crystal  space group  case  theory  remark  result  experimental value
C8H10N2O6  P1  -  PBEsol+D3(BJ)  -  calculated band gap 2.62 eV  -
GaAl2S3  C2/m  -  HSE06+D3  -  D_calc 2.695 g/cm³; average nearest-neighbor distance ⟨d_NN⟩ 2.301 Å; cell parameter a 16.57 Å; b-axis length 3.564 Å; c 9.533 Å; lattice angle β of the conventional cell 105.6 °  -
PdCdIn4  P4/mmm  -  vdW-DF3-opt2  -  ΔH_f -0.16 eV atom⁻¹  -
Al3B4P5As2  Imm2  +1.5% biaxial strain parallel to (010)  rMS-RPBEl  -  V/N 16.4 A^3/atom  -
Zn2P2O7  P21/c  -  MACE-MPA-0 (machine-learned potential)  -  ΔH_f -2.14 eV atom⁻¹  Zn2P2O7 (C2/c): formation enthalpy = -600 kcal/mol (single crystal, 298.15 K)
rock-salt CsH  -  -  PBEsol+D3(BJ)  -  B_0 12 GPa  bulk modulus = 8 GPa (powder, high-pressure X-ray diffraction)
In2Al4P3Sb3  P-4m2  -  PET-MAD-S 1.6+D3(BJ) (machine-learned potential)  -  ΔH_f -0.33 eV atom⁻¹  -
ordered Mg0.5Cd0.5Se  P-3m1  -  GGA-PBEsol  -  Hill shear modulus 21.88 GPa; VRH-averaged elastic modulus E 59.20 GPa; elastic modulus C11 100.3 GPa; elastic modulus C12 52.38 GPa; elastic modulus C13 42.44 GPa  -
TaNbSbO7F  Amm2  -  r²SCAN  -  V/N 12.0 A^3/atom  -
MoTe2  C2/m  -  rVV10  -  calculated band gap 0.00 eV  MoTe2 (phase not stated): band gap = 1.0 eV (bulk)
Ir3Fe  Cmcm  -  GGA-PBEsol  -  magnetization M 0.00 μ_B/atom  -
Ag7AuCd2Sb  Cm  in the unit cell of Ag7AuGa2Sb  rMS-RPBEl  -  D(E) averaged from about 0.4 eV below to about 0.4 eV above E_F 0.260 states/eV per atom  -
Ta2CuCS2  P3m1  -  r²SCAN  -  elastic modulus C33 311.6 GPa; elastic modulus C44 66.90 GPa; Poisson's ratio (Voigt–Reuss–Hill average) 0.296; polycrystalline P-wave velocity 5.391 km s⁻¹; aggregate shear-wave velocity V_S 2.900 km s⁻¹; Θ_D (elastic) 394.6 K  -
RaSnCl6  R-3  -  GGA-PBEsol  -  B_0 22 GPa  -
inverse perovskite Ti3AlN  -  -3% biaxial strain parallel to (111)  SCAN+rVV10  -  E(ε) − E(0) 13.85 meV/atom; mean in-plane stress (negative in compression) -6.588 GPa  -
La2Te2S  R-3m  +3% (0001) biaxial strain, out-of-plane dimension fixed  r²SCAN+D3(BJ)  -  hole eff. mass (directional harmonic avg.) 1.483 m_e; E(ε) − E(0) 13.69 meV/atom; mean in-plane stress (negative in compression) 1.956 GPa  -
Li3UO4  Cmmm  -  HSE06  -  magnetization M 0.12 μ_B/atom  -
In4GaYN6  P3  -  GFN1-xTB (tight binding)  -  V/N 13.3 A^3/atom  -
Mn3N  P6322  -  r²SCAN  -  magnetization M 2.31 μ_B/atom  -
Sc6CuTeSe  P-6  -  r²SCAN  -  V/N 20.9 A^3/atom  -
C30H36Br2N2O4  P-1  at p = 1 GPa  rVV10  doubtful: the cell isn't fully relaxed  V/N 8.6 A^3/atom  C30H36Br2N2O4 (P-1) at ambient pressure: volume = 9.52 Å³/atom (153 K, diffraction)
InScZnO4  R3m  -2% biaxial strain parallel to (0001)  GGA-PBEsol  -  calculated E_g^dir 1.887 eV  -
Sc2S2Te  Immm  -  rSCAN  doubtful: it includes the strain energy of another functional's geometry  ΔH_f -1.93 eV atom⁻¹  -
HfTa2TiO8  P2/m  at p = 5 GPa  TASK  -  D(E) averaged from about 0.4 eV below to about 0.4 eV above E_F 0.241 states/eV per atom; spin polarization near the Fermi level 95.59 %; highest spin moment of any atom 0.964 Bohr magnetons  -